First-principles data

We ran hybrid DFT (HSE06) on 4H-InN and found that its calculated Eg^dir is 0.59 eV and its calculated band gap with SOC is 0.59 eV. Experimentally, InN (phase not stated) has a band gap of 0.7 eV (approximate, revised value). Experimentally, InN (wurtzite, P63mc) has a band gap of 0.67 eV (300 K).

When NaBiO3 (space group P-31c) is calculated with r²SCAN+rVV10, the mean atomic volume is 14.3 Å^3/atom. Experiment gives NaBiO3 (R-3) a volume of 14.30 Å³/atom (diffraction).

We ran DFT (r2SCAN) on Mo3Nb4Cs4O14 (space group P-6, hexagonal) and found that its magnetization M is 0.00 μB per atom.

We ran DFT (r2SCAN) on the (100) surface plane of BiRhSb (space group P2_1/c, monoclinic) and found that its electron work function is 4.46 eV.

We ran DFT (r2SCAN) on the (100) surface plane of zircon-type ThGeO4 and found that its surface energy per unit area is 0.86 J/m2.

We ran DFT (r2SCAN) on Mn31ReN32 (space group Pm-3m) and found that its mean atomic volume is 9.2 Å^3/atom.

We ran DFT (r2SCAN) on Al2GaN3 (space group Cmc2_1, orthorhombic) and found that its ρ is 4.28 g/cm³, its E_compound − E_competing phases is 2 meV/atom and its E_coh is 5.37 eV per atom.

We ran DFT (r2SCAN) on the (110) surface plane of InHf3N (space group Pm-3m, cubic) and found that its surface energy per unit area is 1.70 J/m2.

We ran r²SCAN+rVV10 on Al4Ga4GeSiSb4Te2 (space group P222, orthorhombic) and found that its enthalpy of formation is -0.21 eV per atom.

We ran rev-vdW-DF2 on HfAcPS2 (space group Pnma, orthorhombic) and found that its calculated bandgap is 0.20 eV.

We ran DFT (r2SCAN) on CoScSi (space group Pnma, orthorhombic) and found that its elastic shear modulus is 69 GPa and its Young's modulus is 175 GPa.

We ran HSE06+D3 on cinnabar CdTe (space group P3_221, trigonal) and found that its mean atomic volume is 29.6 Å^3/atom. When CdTe (F-43m) is measured, the volume is 34.01 Å³/atom (diffraction).

We ran DFT (r2SCAN) on a neutral vacancy on the bismuth sublattice in BiY3O6 (space group Ia-3, cubic) and found that its net moment change per monovacancy (ΔM_vac) is 1 μB.

We ran r²SCAN+U on Al2Ni2NaGe2SbO12 (space group P-1, triclinic) and found that its incompressibility is 69 GPa.

We ran r²SCAN+U on VO2 (space group P-1) and found that its enthalpy of formation is -2.46 eV per atom. Measurements on VO2 (II) find a formation enthalpy of -721 kJ/mol (298 K).

We ran DFT (r2SCAN) on ZnPtSr (space group P6_3/mmc, hexagonal) and found that its mean formation energy of a set of vacancies is 1.36 eV.

When SnMg22Te24 (space group Pmm2, orthorhombic) is calculated with DFT (r2SCAN), the enthalpy of formation is -0.99 eV per atom.

We ran r²SCAN+rVV10 on the (211) surface plane of RhPr3Te4 (space group I-42d, tetragonal) and found that its surface energy per unit area is 0.88 J/m2.

We ran DFT (r2SCAN) on GaPt (space group P4/mmm, tetragonal) and found that its magnetization M is 0.00 μB per atom.

When chlorine substituting for sulfur in SnTi5Ag12S18 (space group P2_1, monoclinic) is calculated with the study of a defect (r²SCAN+rVV10, against HSE06's band edges), the defect formation energy E_f (EF at midgap, most favorable chemical potentials) is 0.20 eV.

When Al2BiLaO6 (space group R3, rhombohedral) is calculated with DFT (r2SCAN), the ρ is 7.56 g/cm³, the E_compound − E_competing phases is 33 meV/atom and the E_coh is 5.97 eV per atom.

When Al8SrNa7O15N (space group P1, triclinic) is calculated with hybrid DFT (HSE06), the calculated band gap with SOC is 3.71 eV.

When the (010) surface of MnAg5In2 (space group Pmm2) is calculated with DFT (r2SCAN), the surface energy per unit area is 0.85 J/m2.

We ran hybrid DFT (HSE06) on GeO2 (space group I4/m, tetragonal) and found that its calculated Eg^dir is 4.97 eV. Measurements on GeO2 (rutile, P42/mnm) find a band gap of 4.68 eV.